Calculated properties

DFT-LDA gives Sn2Pb2STe2Se (space group Pm) a direction-averaged hole mass m_h (harmonic mean) of 0.284 m_0.

HSE06 hybrid DFT gives Cu3Au-type CdPt3 (at the lattice parameters of Pt3In) a lowest optical phonon frequency at Γ (imaginary shown as negative) of 112.9 1/cm.

HSE06 hybrid DFT predicts that Ba2La2O2Se3 (space group C2/m) has a mean atomic volume of 28.0 A^3/atom.

DFT-LDA gives Hf2Ru3Ni (space group R-3m) a ΔE_f of -0.39 eV atom⁻¹.

r2SCAN meta-GGA gives CsCl-type CoSi (space group Pm-3m) (-2.25% biaxial strain in (001), no Poisson relaxation) a mean nearest-neighbour (NN) spacing of 2.357 Å, a shortest Co–neighbor distance in the first coordination shell of 2.357 Å and a longest Co–neighbour distance in the first coordination sphere of 2.357 Å.

HSE06 hybrid DFT predicts that Al5AsSb4 (space group R3m) (-1.6% biaxial strain in the (0001) plane) has a calculated direct gap E_g,dir of 1.151 eV.

DFT-LDA gives BaMn2OSb2 (space group P4/mmm) a DOS near E_F (about ±0.4 eV) of 0.653 states/eV per atom and a highest spin moment of any atom of 3.071 μB.

r2SCAN meta-GGA predicts that Br6NaRh (space group R-3) has a lowest optical phonon frequency at Γ (imaginary shown as negative) of 53.06 1/cm.

DFT-LDA gives B2NP (space group P-4m2) an elastic constant C13 of 125.1 GPa, an elastic constant C33 of 528.1 GPa, an elastic constant C44 of 258.7 GPa, a Hill-averaged Poisson ratio of 0.149, an empirically estimated Vickers hardness of 33.73 GPa and a polycrystalline P-wave velocity of 12.85 km s⁻¹.

r2SCAN meta-GGA gives L21 Co2GeMn (under biaxial strain of -1.5% in the (001) plane) (remark: without LO-TO splitting) a top zone-centre optical mode of 290 1/cm.

PBE0 predicts that LaTlSeTe (space group R3m) has a calculated bandgap of 2.51 eV.

BEEF-vdW predicts that Se3TeZn4 (space group R3m) has a CBM effective mass of 0.08 m_0.

MACE-MPA-0 (machine-learned potential) predicts that NbSc2Zn (space group P4/mmm) has an elastic constant C44 of 54.90 GPa, a Hill-averaged Poisson ratio of 0.328, a polycrystalline P-wave velocity of 4.948 km s⁻¹, a S-wave velocity of the polycrystalline material of 2.501 km s⁻¹ and an elastic-constant Debye temperature T_D of 308.2 K.

PET-MAD-S 1.6 (machine-learned potential) gives Cd2GeS4 (space group I-4) a lowest optical phonon frequency at Γ (imaginary shown as negative) of 62.87 1/cm.

PET-OMat-S (machine-learned potential) predicts that CoGeIrTi (space group I-4m2) (-1% uniaxial strain parallel to [001]) has a mean atomic volume of 13.6 A^3/atom.

PET-OMat-S (machine-learned potential) predicts that Mg5S4Se (space group R3m) has a mean atomic volume of 23.8 A^3/atom.

r2SCAN meta-GGA gives NbTi (space group Pm-3m) a bulk elastic modulus of 140 GPa.

HISS predicts that Ge8PbSi3 (space group P3m1) (shear strain of +1.5% between the [1-100] and [11-20] directions) (remark: doubtful: the k-mesh, or the interpolation on it, may be too coarse) has a strain energy E_s of 1.448 meV per atom and a tangential stress of 1.244 GPa.

r2SCAN meta-GGA predicts that InNbRu2 (space group Fm-3m) has a ΔE_f of -0.37 eV atom⁻¹.

r2SCAN meta-GGA predicts that In3Na3S5Se (space group P31m) has a lowest optical phonon frequency at Γ (imaginary shown as negative) of 82.80 1/cm.

HSE06 hybrid DFT gives inverse perovskite Er3InN a mean atomic volume of 21.5 A^3/atom. In the lab, Er3InN (Pm-3m) shows a volume of 21.25 Å³/atom (diffraction).

rVV10 predicts that Mo3S8Te (space group R-3m) has a DOS near E_F (about ±0.4 eV) of 0.613 states/eV per atom, a spin polarisation of the electronic states near the Fermi level of 14.24 %, a highest Γ-point phonon frequency of the simulation cell of 330.9 1/cm and a highest spin moment of any atom of 0.601 μB.

DFT-LDA gives TaZn3 (space group P-6m2) a DOS near E_F (about ±0.2 eV) of 0.528 states/eV per atom and a Fermi-surface average of v_F of 5.358 10⁵ m/s.

rSCAN predicts that Ag2Cs2HfS2Se2 (space group C2) has a calculated bandgap of 2.29 eV.